Task: estimate the HSE06+D3(BJ) result for the Se_{S} defect (site 8 of 8) in HfZr₂TiS₈ (space group P1) (substituted fraction x = 1/16) (remark: doubtful: the cell isn't fully relaxed).
Answer: calculated widest gap near the Fermi level 0.940 eV and calculated gap between filled and empty levels 0.940 eV

Task: estimate the HSE06+D3(BJ) result for Mg substituting for S (site 1 of 2) in S (space group P32) (1 in 27).
Answer: calculated widest gap near the Fermi level 2.651 eV and calculated gap between filled and empty levels 2.651 eV
In the lab, undoped S (native sulfur, Fddd) shows a band gap of 2.6 eV (approximate).

Task: estimate the r2SCAN result for orthorhombic lanthanum yttrium oxide (space group Pnma).
Answer: calculated widest gap near the Fermi level 5.056 eV and calculated gap between filled and empty levels 5.056 eV

Q: What does HSE06 give for a neutral K-on-Cs antisite in CsK2InCl6 (space group R3) (40-atom cell)?
A: The calculated widest gap near the Fermi level is 5.090 eV and the calculated gap between filled and empty levels is 5.090 eV.

Q: What does r2SCAN0 give for the Mn_{V} defect in alpha-vanadium(V) oxide (12.5% Mn doping) (remark: doubtful)?
A: The calculated widest gap near the Fermi level is 4.424 eV.
As measured, undoped V2O5 (Pmmn) has a band gap of 2.24 eV (single crystal).

Task: estimate the DD-r2SCANH result for petedunnite (CaZnSi₂O₆).
Answer: calculated widest gap near the Fermi level 8.090 eV and calculated gap between filled and empty levels 8.090 eV

Task: estimate the PBEsol result for the F_{O} defect (site 3 of 4) in orthorhombic Ca₃Mn₂O₇ (space group Cmc2₁) (substituted fraction x = 1/28) (remark: not the ground state; doubtful: the moment doesn't fit the electron count, so bands are partly filled on this k-mesh).
Answer: calculated widest gap near the Fermi level 0.493 eV and calculated gap between filled and empty levels 0.000 eV
When undoped Ca3Mn2O7 (Cmc21) is measured, the band gap is 1.29 eV (polycrystal, 295 K, diffuse reflectance).

Q: What does optPBE-vdW give for a neutral Pb vacancy (site 4 of 4) in Pb7Se5Te2 (space group C2/m) (42-atom cell)?
A: The calculated widest gap near the Fermi level is 0.583 eV and the calculated gap between filled and empty levels is 0.000 eV.